orthorhombic PtSi (Pnma) by GGA-PBEsol => lattice constant a 5.585 Å, lattice constant b 3.608 Å, lattice constant c 5.913 Å, density 12.44 g/cm³, mean distance to the nearest neighbour 2.422 Å, shortest distance from Pt to another atom 2.422 Å [lab value: a = 5.595, b = 3.603, c = 5.932 Å (diffraction, on the paper's own axes), density 12.4 g/cm³ (MnP type)]
rhombohedral Ti4Cr2AlSn (R-3m) by vdW-DF-C09 => density of states within about 0.2 eV of the Fermi level 0.507 states/eV per atom
B3P2As (I-4m2), +1% uniaxial strain along [100], other dimensions held by GGA-PBEsol (remark: without LO-TO splitting) => top optical phonon 775 cm⁻¹
cubic SnSe2O6 (Pa-3), uniaxial strain ε = -0.75% along [001] by r²SCAN => density 4.446 g/cm³, mean distance to the nearest neighbour 1.750 Å, shortest distance from O to its first shell of neighbours 1.712 Å, longest distance from O to its first shell of neighbours 1.713 Å, mean transverse strain 0.294 % [lab value: unstrained SnSe2O6 (α, cubic, Pa-3): density 4.534 g/cm³ (single crystal, calculated from X-ray cell)]
BiAs5Se2Te7, 2D slab, in the BiSb5Se2Te7 lattice by LDA => electron affinity 5.3 eV
monoclinic CoAgAlAs (Pm) by GGA-PBE => volume 16 Å³ per atom
monoclinic Ag2H2OS (Pm), in the Na2H2OS lattice by GGA-PBEsol => mean distance to the nearest neighbour 1.531 Å, mean distance from the Ag site to its first shell of neighbours 2.667 Å
orthorhombic MgPbZr2S6 (Pmm2), under biaxial strain of +0.5% in the (100) plane by PET-OMAD-S (machine-learned potential) => energy relative to the unstrained cell 0.212 meV/atom, mean in-plane stress, positive in tension 0.283 GPa
rutile HfO2 (P42/mnm), +3% uniaxial strain along [110] by GW (G₀W₀@LDA) => computed band gap 5.8 eV [lab value: unstrained HfO2 (phase not stated): band gap 5.6 eV]
Ca2InN (Cmcm) by GGA-PBEsol => density of states within about 0.2 eV of the Fermi level 0.305 states/eV per atom
orthorhombic PbSrHf2O6 (Pmm2) by SevenNet-l3i5+D3(BJ) (machine-learned potential) => shear modulus (Hill average) 73.31 GPa, Young's modulus (Hill average) 189.4 GPa, energy relative to the P4/mmm structure -12.57 meV/atom, Poisson's ratio (Hill average) 0.292, longitudinal speed of sound in a polycrystal 5.337 km/s, transverse speed of sound in a polycrystal 2.892 km/s
tetragonal SnCdO2 (P4mm) by GGA-PBEsol => density of states within about 0.4 eV of the Fermi level 0.300 states/eV per atom